First-principles data

## YInSe2 (R3m, #160)
DFT-r2SCAN results
V/N: 28.8 Å^3/atom

## RbCdP (P63/mmc, #194)
PET-OMAD-S (machine-learned potential) results
V/N: 29.4 Å^3/atom

## TiIrCu (Cmcm, #63), pressurized to 2.5 GPa
PET-OMAD-S (machine-learned potential) results
V/N: 13.5 Å^3/atom

## MoWGe4 (Cmmm, #65)
PET-MAD-S 1.6 (machine-learned potential) results
V/N: 15.0 Å^3/atom

## Ba2ZrPtO6 (Fm-3m, #225)
DFT-PBEsol results
V/N: 13.6 Å^3/atom

## Tl4ICl3 (Cm)
r2SCAN+rVV10 results
V/N: 31.9 Å^3/atom

## YPd6Sb (P4/mmm, #123)
DFT-PBEsol results
V/N: 16.2 Å^3/atom

## PdCu (P-6m2, #187)
DFT-r2SCAN results
V/N: 13.4 Å^3/atom
observed: PdCu (Pm-3m): volume 13.34 Å³/atom (diffraction)

## Ta3Ru (Fm-3m, #225)
DFT-PBEsol results
V/N: 16.3 Å^3/atom

## Mg2HgZn3Te6 (P3m1, #156)
DFT-r2SCAN results
V/N: 31.4 Å^3/atom

## LaAg3Zn2 (P6/mmm, #191)
BEEF-vdW results
V/N: 21.2 Å^3/atom

## RbTlBa2Br6 (R3, #146)
PET-OMat-S (machine-learned potential) results
V/N: 45.8 Å^3/atom

## Hf2CAs (R3m, #160)
DFT-PBEsol results
V/N: 15.5 Å^3/atom

## ScZn3 (Fm-3m, #225)
DFT-PBEsol results
V/N: 15.3 Å^3/atom

## TaCr2S6 (C2/m)
r2SCAN+rVV10 results
V/N: 18.6 Å^3/atom

## Al2O3 (R3m), +1.5% biaxial strain in the (0001) plane
WC results
V/N: 9.4 Å^3/atom
observed: unstrained Al2O3 (R-3c): volume 8.47 Å³/atom (diffraction)

## HgZn7S6Te2 (P3m1, #156), +1% (0001) biaxial strain
PET-OMat-S+D3(BJ) (machine-learned potential) results
V/N: 22.6 Å^3/atom

## LaTeBr (P4/nmm, #129)
PET-OMAD-S (machine-learned potential) results
V/N: 30.3 Å^3/atom

## PbTiO3 (P21/m)
r2SCAN+SOC results
V/N: 15.2 Å^3/atom
observed: PbTiO3 (P4mm): volume 12.68 Å³/atom (298 K, diffraction)

## V3Mo5 (P4/mmm, #123), pressurized to 8 GPa
DFT-r2SCAN results
V/N: 14.2 Å^3/atom

## MgZn3S4 (P3m1)
BLYP results
V/N: 21.9 Å^3/atom

## GeSi3 (P-6m2)
PET-MAD-S 1.6 (machine-learned potential) results
V/N: 20.8 Å^3/atom

## CsFeF6 (R-3m)
DFT-r2SCAN results
V/N: 17.2 Å^3/atom

## BaNbP2O8 (C2/m, #12), +0.75% [100] uniaxial strain
r2SCAN+rVV10 results
V/N: 14.3 Å^3/atom